First-principles data

Ag2BaO2 in #141 by DFT-r2SCAN => K0 67 GPa
Zn3LaGe in #63 by DFT-PBEsol => K0 86 GPa
BeZn4S5 in #82 by DFT-r2SCAN => K0 82 GPa
MoGeSi in P4/nmm by DFT-r2SCAN => K0 185 GPa
Li4Ni3Mn3O12 in P-1 by r2SCAN+U => K0 107 GPa
Ca2GdO3 in Immm by r2SCAN+rVV10 => K0 133 GPa
NbTi3C4 in #65 by DFT-r2SCAN => K0 276 GPa
PbAgY in #189 by DFT-r2SCAN => K0 73 GPa
GaTh2 in #140 by r2SCAN+rVV10 => K0 75 GPa
Pt5Pd5V2 in #12 by r2SCAN+rVV10 => K0 226 GPa
Zr2TiAl in Fm-3m by DFT-r2SCAN => K0 104 GPa
NiZnLa2O6 in #148 by r2SCAN+U => K0 175 GPa
BeGa2SiN4 in I-42m by DFT-r2SCAN => K0 213 GPa
AlNbO4 (aluminum orthoniobate) in #113 by DFT-r2SCAN => K0 230 GPa
Ti5Si3 (pentatitanium trisilicide) in #140 by DFT-r2SCAN => K0 150 GPa [lab value: Ti5Si3 (P63/mcm): bulk modulus = 140 GPa (single crystal, Hill average of elastic constants measured by resonance)]
Zr11CeO24 in #1 by DFT-r2SCAN => K0 186 GPa